Calculated properties

hexagonal graphite (carbon)
functional: rev-vdW-DF2
cell length a: 2.468 Å
lattice parameter c: 6.619 Å
density ρ: 2.284 g/cm3
nearest-neighbor distance averaged over all atoms: 1.425 Å
minimum distance from C to any other atom: 1.425 Å
experiment: a = 2.461, c = 6.701 Å (hexagonal, 293 K), density = 2.25 g/cm³ (hexagonal (graphite))

bromine(III) fluoride (BrF₃) [Cmc2₁, orthorhombic], +1% uniaxial deformation along [001]
functional: r2SCAN+D3(BJ)
remark: doubtful
cell length a: 5.183 Å
b-axis length: 7.363 Å
lattice parameter c: 6.319 Å
nearest-neighbor distance averaged over all atoms: 1.839 Å
shortest Br–X distance (X in the first shell): 1.770 Å
average transverse strain: -0.462 %
experiment: BrF3 (Cmc21): a = 5.315, b = 7.305, c = 6.624 Å (diffraction, on the paper's own axes)

ZrNbMn [Imma, orthorhombic], -1.6% uniaxial deformation along [001]
functional: GGA-PBE
cell length a: 5.330 Å
b-axis length: 5.558 Å
lattice parameter c: 6.979 Å
density ρ: 7.680 g/cm3
nearest-neighbor distance averaged over all atoms: 2.687 Å
shortest Nb–X distance (X in the first shell): 2.598 Å

SnWO₅ [I4mm, tetragonal]
functional: GGA-PBEsol
cell length a: 5.298 Å
lattice parameter c: 9.320 Å
density ρ: 4.856 g/cm3
nearest-neighbor distance averaged over all atoms: 1.860 Å

tantalum(IV) selenide (TaSe₂) [P6₃/mmc, hexagonal], +1.5% (0001) biaxial strain
functional: PBE+D3(BJ)
cell length a: 3.477 Å
lattice parameter c: 12.62 Å
density ρ: 8.522 g/cm3
nearest-neighbor distance averaged over all atoms: 2.607 Å
shortest Se–X distance (X in the first shell): 2.607 Å
maximum first-shell bond length around selenium: 2.607 Å
experiment: unstrained TaSe2 (2H, P63/mmc): density = 8.66 g/cm³; unstrained TaSe2 (P63/mmc): a = 3.436 Å (powder XRD)

NbW3S2Se6 [P3m1], +1.2% biaxial strain in the (0001) plane
functional: r2SCAN+D3(BJ)
cell length a: 3.343 Å
lattice parameter c: 25.49 Å
density ρ: 7.957 g/cm3
nearest-neighbor distance averaged over all atoms: 2.515 Å
shortest Se–X distance (X in the first shell): 2.538 Å
maximum first-shell bond length around selenium: 2.574 Å

Zr₃NbO₈ [Pmmm, orthorhombic]
functional: r²SCAN
cell length a: 3.585 Å
b-axis length: 5.050 Å
lattice parameter c: 7.172 Å
density ρ: 6.325 g/cm3
nearest-neighbor distance averaged over all atoms: 2.180 Å

SnCdS2 [P4mm], at 1 GPa
functional: rev-vdW-DF2
cell length a: 4.998 Å
lattice parameter c: 3.738 Å
density ρ: 5.250 g/cm3
nearest-neighbor distance averaged over all atoms: 2.642 Å
shortest Cd–X distance (X in the first shell): 2.587 Å
maximum first-shell bond length around cadmium: 2.587 Å

Sr₂TiRuO₆ [P4/mmm, tetragonal], -1.5% (001) biaxial strain
functional: GGA-PBEsol
cell length a: 3.826 Å
lattice parameter c: 7.913 Å
density ρ: 6.024 g/cm3
nearest-neighbor distance averaged over all atoms: 2.079 Å
shortest O–X distance (X in the first shell): 1.913 Å
maximum first-shell bond length around oxygen: 2.005 Å

K₃TaO₈ [I-42m, tetragonal], +1.5% (001) biaxial strain
functional: r²SCAN
cell length a: 6.907 Å
lattice parameter c: 7.704 Å
density ρ: 3.851 g/cm3
nearest-neighbor distance averaged over all atoms: 1.843 Å
shortest K–X distance (X in the first shell): 2.711 Å
maximum first-shell bond length around potassium: 2.836 Å
experiment: unstrained K3TaO8 (I-42m): a = 6.8 Å (powder X-ray diffraction)

LiPd₂Sn [Fm-3m, cubic]
functional: r²SCAN
cell length a: 6.297 Å
density ρ: 9.005 g/cm3
nearest-neighbor distance averaged over all atoms: 2.727 Å
experiment: a = 6.26 Å (cubic, X-ray diffraction)

B2 LuIr [Pm-3m]
functional: r²SCAN
cell length a: 3.342 Å
density ρ: 16.33 g/cm3
nearest-neighbor distance averaged over all atoms: 2.895 Å
experiment: a = 3.332 Å (diffraction)